We ran r2SCAN meta-GGA on Mg3ZnSi2O8 (Cm) (+2% uniaxial strain along [001]) (remark: without LO-TO splitting) and found that its highest phonon wavenumber at q = 0 (without LO–TO splitting) is 856 cm^-1.

When Al₆GaBN₈ (F4̄3m, no. 216) is calculated with r2SCAN meta-GGA (remark: without LO-TO splitting), the highest phonon wavenumber at q = 0 (without LO–TO splitting) is 796 cm^-1.

When omega-niobium (P6/mmm, no. 191) (+1.5% uniaxial strain parallel to [11̄00]) is calculated with PET-OMAD-S (machine-learned potential) (remark: without LO-TO splitting), the highest phonon wavenumber at q = 0 (without LO–TO splitting) is 173 cm^-1.

We ran DFT (PBEsol) on Mg2SiSe4 (Fd-3m) (remark: without LO-TO splitting) and found that its highest phonon wavenumber at q = 0 (without LO–TO splitting) is 385 cm^-1.

When Be3ZnSeTe3 (Pm) (+2% biaxial strain in the (100) plane, other dimensions held) is calculated with GFN1-xTB (tight binding) (remark: without LO-TO splitting), the highest phonon wavenumber at q = 0 (without LO–TO splitting) is 636 cm^-1.

When ThCa₂S₄ (Cmmm, no. 65) is calculated with DFT (PBEsol) (remark: without LO-TO splitting), the highest phonon wavenumber at q = 0 (without LO–TO splitting) is 281 cm^-1.

When strontium oxide (P4₂/mnm, no. 136) (in the BaO lattice) is calculated with DFT (PBEsol) (remark: without LO-TO splitting), the highest phonon wavenumber at q = 0 (without LO–TO splitting) is 363 cm^-1. Experimentally, unstrained SrO (Fm-3m) has a highest zone-centre phonon of 224.2 cm⁻¹ (TO mode).

We ran r2SCAN meta-GGA on BaFe2PAs (I4mm) (-1.5% uniaxial strain along [100]) (remark: without LO-TO splitting) and found that its highest phonon wavenumber at q = 0 (without LO–TO splitting) is 427 cm^-1.

We ran MACE-MPA-0 (machine-learned potential) on CoTaSi (Cmcm, no. 63) (remark: without LO-TO splitting) and found that its highest phonon wavenumber at q = 0 (without LO–TO splitting) is 418 cm^-1.

We ran DFT (PBEsol) on NbCs₂RbO₄ (I4̄2m, no. 121) (remark: without LO-TO splitting) and found that its highest phonon wavenumber at q = 0 (without LO–TO splitting) is 796 cm^-1.

When SnSiGe2 (Pm) (+2% uniaxial strain along [010]) is calculated with PET-OMAD-S (machine-learned potential) (remark: without LO-TO splitting), the highest phonon wavenumber at q = 0 (without LO–TO splitting) is 368 cm^-1.

We ran Stillinger-Weber (force field) on ZnHg₃S₃Se (P3m1, no. 156) (remark: without LO-TO splitting) and found that its highest phonon wavenumber at q = 0 (without LO–TO splitting) is 440 cm^-1.

When CdRbClBr₂ (P2₁/m, no. 11) (ε_biax = +1.5% in the (001) plane, all other strains zero) is calculated with r2SCAN meta-GGA (remark: without LO-TO splitting), the highest phonon wavenumber at q = 0 (without LO–TO splitting) is 251 cm^-1.

When GaSc₃N (P6₃/mmc, no. 194) is calculated with DFT (PBEsol) (remark: without LO-TO splitting), the highest phonon wavenumber at q = 0 (without LO–TO splitting) is 713 cm^-1.

We ran r2SCAN meta-GGA on GaAuNi₂ (Fm3̄m, no. 225) (remark: without LO-TO splitting) and found that its highest phonon wavenumber at q = 0 (without LO–TO splitting) is 212 cm^-1.

When Ga₂CuZr (P4/mmm, no. 123) (external pressure of 1.5 GPa) is calculated with HISS (remark: without LO-TO splitting), the highest phonon wavenumber at q = 0 (without LO–TO splitting) is 262 cm^-1.

We ran r²SCAN+rVV10 on SnO (Pmn21) (+1% biaxial strain in the (001) plane) (remark: without LO-TO splitting) and found that its highest phonon wavenumber at q = 0 (without LO–TO splitting) is 523 cm^-1.

We ran DFT (PBEsol) on ordered Zn₀.₂Hg₀.₈Se (I4̄, no. 82) (remark: without LO-TO splitting) and found that its highest phonon wavenumber at q = 0 (without LO–TO splitting) is 202 cm^-1.

We ran DFT (PBEsol) on NbWRu6Si4 (I4/mmm) (remark: without LO-TO splitting) and found that its highest phonon wavenumber at q = 0 (without LO–TO splitting) is 418 cm^-1.

We ran HSE06 hybrid DFT on calcium metaniobate (C2/m, no. 12) (remark: without LO-TO splitting) and found that its highest phonon wavenumber at q = 0 (without LO–TO splitting) is 887 cm^-1. In the lab, CaNb2O6 (Pbcn) shows a highest zone-centre phonon of 904 cm⁻¹ (powder, FT-Raman at room temperature).

We ran r2SCAN meta-GGA on CuAl2-type NiTa₂ (+1% equibiaxial strain in (100)) (remark: without LO-TO splitting) and found that its highest phonon wavenumber at q = 0 (without LO–TO splitting) is 332 cm^-1.

When SbGa₂NAs₂ (Imm2, no. 44) is calculated with r2SCAN meta-GGA (remark: without LO-TO splitting), the highest phonon wavenumber at q = 0 (without LO–TO splitting) is 380 cm^-1.

When SrN₃I (P2₁/m, no. 11) is calculated with DFT (PBEsol) (remark: without LO-TO splitting), the highest phonon wavenumber at q = 0 (without LO–TO splitting) is 2128 cm^-1.

When Si₂Se (Cmcm, no. 63) (external pressure of 2 GPa) is calculated with vdW-DF-C09 (remark: without LO-TO splitting), the highest phonon wavenumber at q = 0 (without LO–TO splitting) is 529 cm^-1.